Compound & Space group & expt. & Theory & Remark & Result \\
\hline
CsSmCdSe3 & Cmcm & - & LDA & - & enthalpy of formation -1.37 eV per atom \\
Tl4CdI6 & P4/mnc & a = 9.229, c = 9.605 Å (293 K, diffraction) & vdW-DF2 & - & unit cell dimension a 9.755 Å; length of lattice vector c 9.968 Å \\
tausonite (strontium titanate) & - & C44 125 GPa (cubic perovskite, resonant ultrasound spectroscopy) & r2SCAN+D3 & - & C$_{33}$ 364 GPa; C$_{44}$ 124 GPa; C$_{66}$ 124 GPa \\
zircon-type lutetium orthovanadate & I4$_{1}$/amd & a = 7.024, c = 6.229 Å (single crystal, 296 K, single-crystal XRD) & GGA-PBEsol & - & unit cell dimension a 7.006 Å; length of lattice vector c 6.176 Å \\
antimony tetroxide & Pna2$_{1}$ & a = 5.456, b = 4.814, c = 11.787 Å (diffraction, on the paper's own axes) & SCAN & - & unit cell dimension a 5.460 Å; lattice constant b 4.831 Å; length of lattice vector c 11.837 Å \\
α-iron tetraphosphide & P2$_{1}$/c & FeP4 (C2221): volume 14.13 Å³/atom (diffraction) & PBE+U & - & atomic volume 14.7 Å3/atom \\
zinc-blende gallium antimonide & F$\bar{4}$3m & highest zone-centre phonon 225.6 cm⁻¹ (zinc blende, Raman scattering) & PBE0 & without LO-TO splitting & maximum zone-center phonon frequency (no LO-TO splitting) 228 cm-1 \\
USi3 & Pm-3m & - & BLYP & - & U spin magnetic moment m$_{s}$ 0.00 Bohr magnetons \\